trigonal TaMoCN (space group #156) / PET-MAD-S 1.6 (machine-learned potential) / volume per atom 10.9 Å3/atom
cubic SrHg (space group #221) / GGA-PBE / volume per atom 32.4 Å3/atom [experiment: volume = 30.93 Å³/atom (diffraction)]
rutile-type RhO2 / GGA-PBE / calculated energy band gap 0.00 eV
HfZrTi2N2 (space group Cmmm), (100) surface, 3.5 Å film / r²SCAN / work function Φ 3.78 eV
PaPt3 (space group P63/mmc), (0001) surface, 5.0 Å film / LDA / density of electronic states g(E) within roughly 0.2 eV on either side of the Fermi level 0.530 states/eV per atom
monoclinic IrNi2CuPtAl5 (space group #8) / GGA-PBE / density of electronic states g(E) within roughly 0.4 eV on either side of the Fermi level 0.365 states/eV per atom / ΔH_mix relative to IrNi2Cu2Al5 (Cm) and IrNi2Pt2Al5 (Cm) 2.652 meV per atom
trigonal Y3Si2I (space group #164) / GGA-PBEsol / formation energy per atom -0.90 eV per atom
(11-20)-oriented rhombohedral NiAl surface (space group #166), thickness t = 8.1 Å / GGA-PBEsol / average distance from each atom to its closest neighbor 2.432 Å / film thickness measured between the outermost atomic centers 6.901 Å / shortest interatomic contact 2.339 Å
orthorhombic Ag2PdSn (space group #59) / LDA / cell parameter a 4.622 Å / unit-cell edge length b 5.570 Å / unit cell dimension c 5.140 Å / calculated density 11.06 g cm⁻³ / average distance from each atom to its closest neighbor 2.763 Å / shortest interatomic contact 2.757 Å
trigonal Zn6P3IBr2 (space group #157) / r²SCAN / electron effective mass 0.24 m0
rhombohedral MgZnSnGeO6 (space group #146), Ag at the Mg position, site fraction 1/4 / GGA-PBEsol / calculated largest energy gap near the Fermi level 1.073 eV / calculated HOMO-LUMO energy gap ΔE_HL 0.000 eV
hexagonal CdS (space group #194) / GGA-PBEsol / formation energy per atom -0.50 eV per atom [experiment: CdS (wurtzite, P63mc): formation enthalpy = -144.3 kJ/mol (298 K)]
Hf3S2Se2Te2, neutral Te monovacancy in a sheet, 27-atom supercell, referenced to the pure elements / PET-OMat-S (machine-learned potential) / defect formation energy 2.16 eV
rocksalt MgS / r²SCAN / cell parameter a 5.203 Å [experiment: a = 5.2 Å (298 K, X-ray powder diffraction)]
fluorite-type LaH2 (space group #225) / LDA (remark: doubtful: it includes the strain energy of another functional's geometry) / formation energy per atom -0.77 eV per atom [experiment: formation enthalpy = -48.3 kcal/mol (298 K)]
rhombohedral TaMoS2Se2 (space group #160), neutral Ta-on-Mo antisite, 24-atom supercell, referenced to the pure elements / SevenNet-l3i5 (machine-learned potential) (remark: doubtful: it includes the strain energy of another functional's geometry) / defect formation energy -0.46 eV